Formula  Space group  System  Functional  Remark  Vacuum work function [eV]  observed
TiSn₂Se₆  C2/m  isolated sheet, 1L  DFT-r2SCAN  -  5.80  -
WMoGeSi₃(010)  Amm2  film thickness 6.8 Å  DFT-PBEsol  -  4.37  -
PtPdGe₂(010)  Pmn2₁  film thickness 5.7 Å  DFT (LDA)  -  5.00  -
AlCu(010)  P2₁/m  film thickness 8.1 Å  DFT-PBEsol  -  4.25  -
TaNbAsP(010)  Imm2  film thickness 5.1 Å  DFT-PBE  -  4.46  -
NbWMo(010)  Fmm2  film thickness 9.0 Å  DFT-PBE  -  4.71  -
1T'-MoTe₂  -  isolated sheet, 2-layer slab  PBE+D3(BJ)  -  4.43  MoTe2 (1T' (monoclinic), P21/m): work function 4.5 eV (film, UPS)
TiSnSe2Te2  Pm  sheet, 2 layers  rev-vdW-DF2  doubtful  5.41  -
HfZr₂NbN₄(11-20)  P-6m2  film thickness 4.6 Å  DFT-PBEsol  -  3.70  -
Ta₂PdSe₆  C2/m  isolated sheet, 2-layer slab  rev-vdW-DF2  -  5.32  -
ordered Sn₀.₅Si₀.₅C(10-10)  P6₃mc  film thickness 11.6 Å  DFT-PBE  -  4.95  -
FeBiSbTe₄  R3m  isolated sheet, 1L  rev-vdW-DF2  -  4.60  -
PtAgCuZn  -  (110) surface slab, thickness ≈ 9 Å, indices referred to the ordered cell, Au substituted for the outermost Ag  DFT-PBEsol  -  5.07  -
TaN  -  (11-20) film, about 7 Å thick, with Nb for the outermost Ta  DFT (LDA)  -  4.28  -
HfSi2  Fddd  (100) surface, 6.3 Å film  DFT-PBE  -  3.83  HfSi2 (Cmcm): work function 4.51 eV (298 K)
PdNiSi₂(010)  P2₁/m  film thickness 8.4 Å  DFT-r2SCAN  -  4.81  -